Compound  Symmetry  System  experiment  Method  Remark  Result
Hf2O8SiSn  Pmmm, No. 47  Bi substituting for Hf (Bi_Hf) (site 2 of 2), 1 in 6  -  DFT (PBE)  -  a-axis lattice constant 3.132 angstrom; unit-cell parameter b 6.688 angstrom; lattice constant c 6.801 angstrom; average bond length at the dopant site (6 nearest neighbors) 2.249 angstrom; ΔV_atom/V_atom 2.150 %
GeHfO4  P21/m, No. 11  -  -  DFT (PBEsol)  -  heat of formation -2.58 eV per atom
In3GaSb4  Cm  -  -  PET-OMat-S (machine-learned potential)  -  heat of formation -0.11 eV per atom
MgO2Zn  R3m, No. 160  neutral missing O atom (v_O) (next to 3 Mg and 1 Zn), 28-atom cell, from the pure elements  -  PBE+D3(BJ)  doubtful: it includes the strain energy of another functional's geometry  E_f 5.43 eV
GeSeSn2Te2 (11-20)  P3m1, No. 156  4.3 Å film  -  HSE06 hybrid DFT  -  E_vac − E_CBM 3.73 eV
Al2Ga3N5  Cm, No. 8  -  Al0.4Ga0.6N (alloy, wurtzite, P63mc): band gap = 4.22 eV (film, 295 K, optical transmission)  DFT (PBEsol)  -  calculated maximum gap around the Fermi energy 2.550 eV; calculated highest occupied to lowest unoccupied eigenvalue gap 2.550 eV
tetragonal STO (100)  I4/mcm, No. 140  11.1 Å film  SrTiO3 (Pm-3m): electron affinity = 3.9 eV  PBE+U  -  E_vac − E_CBM 3.08 eV
CdZnTe2  Cm  (010) surface, 8.8 Å film  -  DFT (PBE)  -  ionization potential (IP) 5.22 eV
CaO8Pt3Sr  R3m, No. 160  -  -  SevenNet-0 (machine-learned potential)  -  compression modulus 123 GPa
Si (silicon)  -  (001) surface plane, 12.2 Å film, hydrogen-capped  -  r2SCAN meta-GGA  -  ionization potential (IP) 5.14 eV
MgTiO3 (magnesium titanate)  C2/m, No. 12  (001) surface plane, 5.9 Å film  -  DFT-LDA  doubtful: it includes the strain energy of another functional's geometry  E_surf 1.05 J/m2
Al4CoNi3  Im-3m, No. 229  -  -  DFT (PBEsol)  -  D_calc 6.118 g/cm³; average nearest-neighbour interatomic distance 2.472 angstrom; a-axis lattice constant 5.710 angstrom; avg. distance from Co to its 8 NNs 2.472 angstrom; avg. distance from Ni to its 8 NNs 2.472 angstrom
GeO4Si  Pmmm, No. 47  B substituting for Ge (B_Ge) (site 2 of 2), 1 in 6  -  DFT (PBEsol)  -  calculated maximum gap around the Fermi energy 3.079 eV; calculated highest occupied to lowest unoccupied eigenvalue gap 0.000 eV
Re4As6S3  R3m  Nb substituting for Re (next to 3 As, 3 Re and 3 S), 1 in 8  -  DFT (PBEsol)  -  a-axis lattice constant 7.020 angstrom; lattice constant c 17.14 angstrom; average bond length at the dopant site (9 nearest neighbors) 2.630 angstrom; ΔV_atom/V_atom 1.570 %
AgF2Li (110)  Pmn21, No. 31  8.5 Å film  -  DFT (PBE)  -  calculated E_gap 1.76 eV
BiSeTeTl (11-20)  R3m, No. 160  4.4 Å film  -  DFT (PBEsol)  -  E_vac − E_CBM 3.56 eV
AsGa3P2 (11-20)  P3m1, No. 156  3.9 Å film  -  HSE06@PBE  -  calculated E_gap 2.45 eV
AlGaIn2O6  R3, No. 146  neutral missing In atom (v_In) (site 2 of 2), 40-atom cell, from the pure elements  -  DFT (PBEsol)  -  E_f 7.72 eV
Ru (ruthenium)  -  (0001) surface plane, 8.5 Å film  work function = 5.52 eV (single crystal, (0001) face, photoemission)  DFT (PBE)  -  work function 4.99 eV
O6SbSr2V  Fm-3m, No. 225  -  -  PBE+U  -  net magnetization 0.20 Bohr magnetons per atom
Ti3VO8  Cm  -  -  PET-OMat-S (machine-learned potential)  -  highest zone-center phonon frequency of the computed cell 864.7 1/cm; excess enthalpy over a mechanical mixture of C2/m VO2 and C2/m TiO2 8.701 meV per atom
ZrTe5 (zirconium pentatelluride)  Cmcm, No. 63  2D slab, 2 layers  -  PBE+D3(BJ)  doubtful  cleavage energy 0.37 J/m2
BeZrB  P-6m2  (11-20) surface, 5.1 Å film  -  DFT (PBEsol)  -  E_surf 3.18 J/m2
CdS3Te2Zn4  R3m, No. 160  -  -  Stillinger-Weber (force field)  without LO-TO splitting  highest-frequency Γ mode without LO–TO splitting 438 1/cm
Janus SSeSn  -  2D slab, 2 layers  -  PBE+D3  -  calculated E_g (direct) 1.167 eV
Al2MnNi (110)  P4/mmm, No. 123  9.9 Å film  -  DFT-LDA  -  net magnetization 0.59 Bohr magnetons per atom
BiPO4  Cmcm  (001) surface, 14.4 Å film  -  HSE06@PBE  -  ionization potential (IP) 8.34 eV
γ-germanium nitride  -  Zr substituting for Ge (Zr_Ge) (6-fold site), 1 in 12  -  PET-OMat-S (machine-learned potential)  -  ΔE_sub -2.09 eV
O4RuW (100)  Cmmm, No. 65  6.8 Å film  -  DFT (PBE)  -  N(E) within ~0.2 eV of E_F 0.628 states/eV per atom
In2AlAs3  Cm  Pb substituting for Al, 1 in 5  -  TPSS  doubtful: it includes the strain energy of another functional's geometry  ΔE_sub 1.63 eV
CdF3H5Mg3  Amm2, No. 38  -  -  SevenNet-0 (machine-learned potential)  -  highest zone-center phonon frequency of the computed cell 1456 1/cm; excess enthalpy over a mechanical mixture of Cmmm Mg3CdF8 and Cmmm Mg3CdH8 41.11 meV per atom
BP (boron phosphide)  P63/mmc, No. 194  2D slab, 3 layers  -  DFT-LDA  -  ionization potential (IP) 5.34 eV